compound, symmetry, case, functional, remark, result, measured
spinel CdIn2O4, Fd-3m, -, DFT-PBEsol, -, volume per atom 13.9 Å³ per atom, volume = 13.75 Å³/atom (diffraction)
chalcopyrite ZnGeSb₂, -, -, DFT (LDA), -, E_f 0.02 eV atom⁻¹, -
Ba₄SrAu₂S₇O, Cm, -1.5% biaxial strain in the (100) plane, PET-MAD-S 1.6 (machine-learned potential), without LO-TO splitting, highest phonon wavenumber at q = 0 (without LO–TO splitting) 468 1/cm, -
Ba₂ZrGeO₆, Fm3̄m, -, DFT-PBEsol, without LO-TO splitting, highest phonon wavenumber at q = 0 (without LO–TO splitting) 748 1/cm, -
WC-type vanadium nitride, -, -, PET-MAD-S 1.6 (machine-learned potential), -, volume per atom 8.5 Å³ per atom, VN (Fm-3m): volume = 8.79 Å³/atom (diffraction)
ZrW₂N₃, R32, -, PET-MAD-S 1.6 (machine-learned potential), -, lowest q = 0 optical phonon frequency ν_opt (minus sign if imaginary) 141.4 1/cm, -
LiTaOsSi, F-43m, -, MS0, -, electron effective mass 0.31 m0, -
Ca₅Bi₂O₂, P4/mmm, -, DFT-PBEsol, -, Θ_D (elastic) 299.2 K, -
V2MoO8, Cm, -, MACE-MPA-0 (machine-learned potential), -, volume per atom 14.3 Å³ per atom, V2MoO8 (Cmm2): volume = 13.18 Å³/atom (diffraction)
brownmillerite barium indate, -, -1.2% uniaxial strain along [100], DFT (r2SCAN), -, strain-induced change in total energy 0.686 meV per atom; σ_uniaxial (tensile > 0) -1.085 GPa, -
Y₄O, Pm3̄m, -, DFT-PBEsol, -, bulk modulus B_0 66 GPa, -
BeZnTe₂, P4̄m2, +1.6% uniaxial strain along [110], DFT (r2SCAN), -, average transverse strain -0.495 %, -
Cu₂HgGeSTe₂Se, Cm, on the lattice of Cu2HgSiSTe2Se, MS-PBEl, -, density of states N(E) averaged over approximately E_F ± 0.2 eV 0.075 states/eV per atom, -
HfSnO₄, Cmmm, -1.5% biaxial strain in the (001) plane, DD-r²SCANH, -, theoretical E_g (direct) 5.189 eV, -
LiZnAsO₄, I4̄, -, DFT (r2SCAN), -, volume per atom 12.8 Å³ per atom, -
K2CdBrCl3, Cm, -, DFT (r2SCAN), -, E_f -1.82 eV atom⁻¹, -
Pd7Hg, Fm-3m, -, DFT-PBEsol, without LO-TO splitting, highest phonon wavenumber at q = 0 (without LO–TO splitting) 222 1/cm, -
YNbSe4, C2/c, -, DFT-PBEsol, -, volume per atom 23.9 Å³ per atom, -
Sc2GaN3, Pmmn, on the lattice of Sc2AlN3, hybrid DFT (HSE06), -, theoretical E_gap 1.78 eV, -
Cs₂SbOF₅, I4mm, -, SevenNet-l3i5 (machine-learned potential), -, elastic tensor component C44 5.44 GPa; Poisson's ratio (Voigt–Reuss–Hill average) 0.324; v_L (polycrystal) 2.198 km/s; transverse elastic wave velocity in the polycrystal 1.122 km/s; Θ_D (elastic) 131.1 K, -
BaCaBi₂O₄I₂, Amm2, +3% biaxial strain in the (001) plane, hybrid DFT (HSE06), -, theoretical E_gap 3.71 eV, -
Ca₂ZnSnN, P4/mmm, on the lattice of Ca2MgSnN, hybrid DFT (HSE06), -, theoretical E_gap 0.00 eV, -
YLu₃C₂F₄, Cm, -, r²SCAN+D3(BJ), doubtful: it includes the strain energy of another functional's geometry, E_f -2.66 eV atom⁻¹, -
Nb₅Mn, Cmmm, -, hybrid DFT (HSE06), -, Θ_D (elastic) 288.6 K, -
Eu₂Bi₃, Immm, -, LDA (VWN), -, density of states N(E) averaged over approximately E_F ± 0.2 eV 1.682 states/eV per atom; spin polarization around the Fermi energy 77.58 %; largest local spin magnetic moment μ_spin 6.718 μB, -
YZr₃Al₈, R3m, -, DFT-PBEsol, -, bulk modulus B_0 110 GPa, -
Pb4Cd2Se5Te, P-3m1, +0.75% biaxial strain in the (0001) plane, WC, -, theoretical E_gap 0.20 eV, -
MgLaScCd, F4̄3m, -, hybrid DFT (HSE06), -, density of states N(E) averaged over approximately E_F ± 0.2 eV 0.858 states/eV per atom; average electron speed at the Fermi level 3.154 10⁵ m/s, -
Be₄Te₃Se, Amm2, -, DFT (LDA), doubtful: it includes the strain energy of another functional's geometry, E_f -0.36 eV atom⁻¹, -
RuAlCl₆, R3̄m, +2% uniaxial strain along [0001], sX-LDA, not the ground state, net magnetic moment μ 0.00 μ_B/atom, -
Nb₃Si₅As, C2, -, HISS, -, density of states N(E) averaged over approximately E_F ± 0.2 eV 0.191 states/eV per atom; G_Hill 163.7 GPa; polycrystalline Young's modulus (Hill) 384.5 GPa; Poisson's ratio (Voigt–Reuss–Hill average) 0.174; v_L (polycrystal) 8.122 km/s; transverse elastic wave velocity in the polycrystal 5.101 km/s, -
B₂Al₄P₅As, P3m1, +0.75% biaxial strain in the (0001) plane, r²SCANh, -, volume per atom 18.1 Å³ per atom, -